Computed values

Calculations on Cs2 F4 Sr1 (space group I4/mmm) ((001) biaxial strain, ε∥ = +1%, ε⊥ = 0) with DFT-PBEsol (remark: without LO-TO splitting) yield a highest optical phonon frequency at Γ of 336 1/cm.

With DFT-HSE06, we obtain for Ca1 Cd4 Zn2 (space group I4/mmm) (remark: without LO-TO splitting) a highest optical phonon frequency at Γ of 168 1/cm.

Calculations on Ag2 Ba1 Ga1 Mg1 (space group Imm2) with DFT-r2SCAN yield an electronic DOS in a window of about ±0.2 eV centered on the Fermi energy of 0.555 states/eV per atom.

With HSEsol, we obtain for ordered CaIn1.5Ga0.5Te4 (space group Pm) ((010) biaxial strain, ε = +3.6%) a computed electronic band gap of 1.42 eV.

With DFT-r2SCAN, we obtain for Cd3Hg2Te5 (space group Imm2) a theoretical density of 6.466 g/cm^3, an average distance from each atom to its closest neighbor of 2.840 Å, an a-axis lattice constant of 4.646 Å, a cell length b of 23.20 Å, a c of 6.560 Å and an average nearest-neighbor distance at the 4-coordinate Hg site of 2.846 Å.

When Ga1 N1 (P63mc) is measured, the volume is 11.52 Å³/atom (diffraction). Calculations on Ga1 N1 with DFT-PBEsol yield an average volume per atom of 11.4 Å³ per atom.

With DFT-r2SCAN, we obtain for Ca2 N2 Rh1 (space group I4/mmm) a room-temperature resistivity of 39.6 μΩ-cm.

With PET-OMat-S (machine-learned potential), we obtain for Ca1 Cd1 Mg2 O4 (space group Cmmm) ((001) biaxial strain, ε∥ = +3%, ε⊥ = 0) a strain energy of 18.91 meV per atom and an avg. in-plane stress (+ = tension) of 7.880 GPa.